- MgZn2O3 [I4/mmm], +1.6% biaxial strain in the (001) plane, other dimensions held: HSE06 calculated bandgap energy 3.2 eV; vs expt.: MgZn2O3 (alloy, P63mc): band gap = 3.99 eV (film, optical transmission)
- M-type TaLuO₄, -1.5% uniaxial deformation along [001], cell otherwise fixed: HISS calculated bandgap energy 6.6 eV
- KNaTeBr6 [P312], +1% uniaxial strain along [11-20], other dimensions held: MS2 calculated bandgap energy 2.8 eV
- InBN₂ [P4̄m2], (110) in-plane biaxial strain of +0.75%: HSE06 calculated bandgap energy 1.9 eV
- In₃CdBa [I4̄m2], -2% strain applied along the [100] axis: HSE06 calculated bandgap energy 0.0 eV
- AlRuTa [Cmcm]: PBEsol+DMFT calculated bandgap energy 0.0 eV
- ScAgSiSn [Pmmm]: HSE06 calculated bandgap energy 0.0 eV
- MgAg2SiS4 [I-4]: DD-RSH-CAM calculated bandgap energy 3.6 eV
- Ga4P3As [P3m1], +1% biaxial strain in the (11-20) plane: PBEsol+D3(BJ) calculated bandgap energy 1.0 eV; vs expt.: GaP0.75As0.25 (alloy, F-43m): band gap = 2.12 eV (300 K, indirect, single-crystal epitaxial film, optical measurement)
- Ca₄SiGeO₈ [F222]: r2SCAN+D3(BJ) calculated bandgap energy 4.6 eV
- BaCa2P2 [P-3m1]: HSE06 calculated bandgap energy 2.2 eV
- NaLiTeO4 [I-4], +1.6% uniaxial strain along [110]: r²SCAN calculated bandgap energy 3.5 eV
- FePt2Ni [P4/mmm], -0.75% uniaxial strain along [001]: HSE06 calculated bandgap energy 0.0 eV
- Ta4Cr3 [P6/mmm], +3.6% uniaxial strain along [0001], other dimensions held: GGA-PBEsol calculated bandgap energy 0.0 eV
- RbK2ReO4 [I-4], +0.8% biaxial strain in the (001) plane: HSE06 calculated bandgap energy 3.4 eV
- CoAsO4 [C2/m]: r2SCAN+D3(BJ) calculated bandgap energy 1.9 eV
- YKS₂ [P6₃/mmc]: DD-r2SCANH calculated bandgap energy 4.0 eV; vs expt.: YKS2 (R-3m): band gap = 4.01 eV (doped, band edge in photoluminescence excitation)
- PtCo₂Mn₉ [P3̄m1]: HSE06 calculated bandgap energy 0.0 eV
- Sn₃Ge₅ [I4̄2m]: HSE06 calculated bandgap energy 0.0 eV
- WMoRu [P4/nmm]: HSE06 calculated bandgap energy 0.0 eV
- Ca₂NH [P3̄m1]: evGW0@PBEsol calculated bandgap energy 2.9 eV
- rhombohedral perovskite AlLaO₃, (0001) in-plane biaxial strain of -3%: PBEsol+D3(BJ) calculated bandgap energy 3.4 eV; vs expt.: unstrained AlLaO3 (perovskite, R-3c): band gap = 5.6 eV
- La₂GeMoO₈ [I4̄], (001) in-plane biaxial strain of +1.6%: LDA calculated bandgap energy 2.4 eV
- Sn₄Mn₄InLi₃ [I4mm]: HSE12s calculated bandgap energy 0.0 eV